First-principles data

[r2SCAN+rVV10] AuRhS2 (R-3m): compression modulus = 121 GPa
[r2SCAN] NaPt (P-6m2): compression modulus = 103 GPa
[r2SCAN+rVV10] beryllium (Be) (P6₃/mmc): compression modulus = 125 GPa [measured: Be (hcp, P63/mmc): bulk modulus 110 GPa]
[r2SCAN] CsSiAsTe (P1̄): compression modulus = 13 GPa
[r2SCAN] famatinite Cu₃SbS₄ (I4̄2m): compression modulus = 77 GPa
[r2SCAN] Pt14IrMoS16 (Cm): compression modulus = 155 GPa
[r2SCAN] NiCa₂TeO₆ (P2₁/c): compression modulus = 151 GPa
[r2SCAN] copper metavanadate (CuV₂O₆) (Pbcn): compression modulus = 60 GPa
[r2SCAN+rVV10] FeSb₈B₇F₆₄ (Pm): compression modulus = 14 GPa
[r2SCAN] Y₃Si₂ (P6₃mc): compression modulus = 72 GPa
[r2SCAN+rVV10] HfBiCs₅O₃ (Cmc2₁): compression modulus = 12 GPa
[r2SCAN] Na3Li3BeS4 (P63mc): compression modulus = 41 GPa
[r2SCAN] MgHgSeS (R3m): compression modulus = 53 GPa
[r2SCAN] Li20Al4H7F25 (R3): compression modulus = 54 GPa
[r2SCAN+rVV10] Rb3BAs2 (Immm): compression modulus = 18 GPa
[r2SCAN] Fe5CoGa2 (Pbam): compression modulus = 163 GPa
[r2SCAN] PtZn₃Eu₄Ba₄O₁₅ (P6₃mc): compression modulus = 109 GPa
[r2SCAN] GdBaO₂F (Imma): compression modulus = 98 GPa
[r2SCAN] Ir₂Co₈Mn₅Si₅ (I4/m): compression modulus = 241 GPa
[r2SCAN+rVV10] In₂₆TcP₂₆Se (F4̄3m): compression modulus = 70 GPa
[r2SCAN] lead metagermanate (PbGeO₃) (R3̄): compression modulus = 34 GPa [measured: PbGeO3 (Pm-3m): bulk modulus 196 GPa (powder, Birch-Murnaghan fit to diamond-anvil-cell P-V data)]
[r2SCAN] OsRe₁₀C₃N₂ (P6̄m2): compression modulus = 422 GPa
[r2SCAN] Al₃₂Co₁₅Hf₁₂ (P4/mmm): compression modulus = 143 GPa
[r2SCAN] Pt₅SrGe₂ (Immm): compression modulus = 159 GPa